Benchmark for TiCu (P4/nmm)

### Lattice constant c
| source | value | notes |
|---|---|---|
| DFT-LDA | 5.78 Å | calculated |
| lab | 5.92 Å | B11 |
| lab | 5.89 Å | γ, B11 |

### Lattice constant a
| source | value | notes |
|---|---|---|
| DFT-LDA | 3.043 Å | calculated |
| lab | 3.12 Å | γ, B11 |
| lab | 3.13 Å | γ, tetragonal, X-ray powder diffraction |
| lab | 3.107 Å | γ, B11 |
| lab | 3.11 Å | TiCu type (B11), Ti-rich side |

### Volume
| source | value | notes |
|---|---|---|
| PET-MAD-S 1.6 (machine-learned potential) | 14.14 Å³/atom | calculated |
| DFT-LDA | 13.38 Å³/atom | calculated |
| GGA-PBE | 14.49 Å³/atom | calculated |
| lab | 14.22 Å³/atom | diffraction |